DFT results

At the PBE+D3(BJ) level, zinc-blende InP [F-43m] (uniaxial strain ε = +2.4% along [001]) shows a volume per atom of 25.8 Å3/atom. Experimentally, unstrained InP (F-43m) has a volume of 25.27 Å³/atom (diffraction).
According to MACE-MPA-0 (machine-learned potential), ScBiAl2O6 [I-42m] has a volume per atom of 10.4 Å3/atom.
At the vdW-DF-cx level, AlHf [P4/mmm] shows a N(E) within ~0.2 eV of E_F of 0.712 states/eV per atom and a Fermi-surface average of v_F of 5.231 10⁵ m/s.
According to CHGNet 0.3.0 (machine-learned potential), Hf3MgSr4O10 [I-4m2] (remark: without LO-TO splitting) has a highest optical phonon frequency at Γ of 722 cm⁻¹.
At the SevenNet-l3i5 (machine-learned potential) level, AlInO3 [R3c] (remark: without LO-TO splitting) shows a highest optical phonon frequency at Γ of 669 cm⁻¹.
According to HSE, YAl2N3 [Immm] has a calculated energy band gap of 2.46 eV.
At the WC level, IrCoAgAl [F-43m] shows a volume per atom of 13.8 Å3/atom.
At the optB86b-vdW level, CuAl [Pm-3m] (under 4 GPa) shows a volume per atom of 12.8 Å3/atom. Measurements on CuAl (C2/m) at ambient pressure find a volume of 14.03 Å³/atom (diffraction).
At the PBEsol+SOC level, epsilon-SnAg3 (+1.6% (001) biaxial strain) (remark: doubtful: the k-mesh, or the interpolation on it, may be too coarse) shows a N(E) within ~0.2 eV of E_F of 0.250 states/eV per atom.
At the GGA-PBE level, Al2GaP3 [I-4m2] shows a volume per atom of 20.9 Å3/atom.
At the GGA-PBE level, CrN [I4/mmm] (uniaxial strain ε = -1.6% along [110]) shows a N(E) within ~0.4 eV of E_F of 0.522 states/eV per atom, a maximum local spin moment of 2.320 μB, a total energy per atom referenced to zero strain of 4.146 meV per atom and a σ (uniaxial, tension positive) of -9.052 GPa. In experiments on unstrained CrN (phase not stated), the ordered moment is 2.4 μB (for Cr, 77 K).
According to LAK, Pb2BiTaO6 [Pmm2] has a calculated minimum direct energy gap of 1.990 eV.
At the GFN1-xTB (tight binding) level, Al6NP2As3 [P3m1] shows a volume per atom of 20.0 Å3/atom.
According to GGA-PBE, β-Si3N4 [P63/m] has a calculated energy band gap of 4.32 eV. In the lab, Si3N4 (amorphous) shows a band gap of 5.0 eV (approximate value).
At the GGA-PBEsol level, ordered Ge0.5Si0.5O2 [C2221] (uniaxial strain ε = +2% along [001]) shows a volume per atom of 14.7 Å3/atom.
At the MACE-MPA-0 (machine-learned potential) level, hexagonal WO3 [P6/mmm] (under 6 GPa) shows a volume per atom of 15.2 Å3/atom. In the lab, WO3 (P6/mmm) at ambient pressure shows a volume of 14.99 Å³/atom (diffraction).